Q: What does r2SCAN0 give for Li$_{6}$AsPO$_{8}$ (Pm)?
A: The calculated electronic band gap is 7.75 eV.

Q: What does HSE06@PBE give for perovskite CsCdF3?
A: The calculated electronic band gap is 5.15 eV.

Task: estimate the PBE+D3(BJ) result for a two-dimensional crystal of BiIn$_{2}$SbTe$_{6}$ (Cm) (2 layers thick).
Answer: calculated electronic band gap 0.00 eV

Q: What does HSE give for anduoite (RuAs$_{2}$)?
A: The calculated electronic band gap is 1.03 eV.
In experiments on it, the band gap is 0.69 eV (powder, temperature-dependent resistivity).

Q: What does PW91 give for the (110) surface of gamma-CuBr (F-43m) (7.9 Å film) (remark: doubtful: the cells may differ in a second way, such as a distortion that only some of them made, so their differences needn't come from the stated change)?
A: The calculated electronic band gap is 1.52 eV.
In the lab, bulk CuBr (zinc blende, F-43m) shows a band gap of 2.91 eV (300 K).

Task: estimate the LDA result for the (001) surface plane of C11b WSi$_{2}$ (3.9 Å slab).
Answer: calculated electronic band gap 0.00 eV
In experiments on WSi2 (hexagonal, P6222), the band gap is 0.4 eV (film, resistivity vs temperature).

Q: What does LDA give for HfTi$_{2}$N$_{3}$ (Immm)?
A: The calculated electronic band gap is 0.00 eV.

Q: What does GGA-PBEsol give for the (110) surface of Fe3Si (Fm-3m) (7.9 Å film)?
A: The calculated electronic band gap is 0.00 eV.
In the lab, bulk Fe3Si (Fm-3m) shows a band gap of 0 eV (metallic, no gap).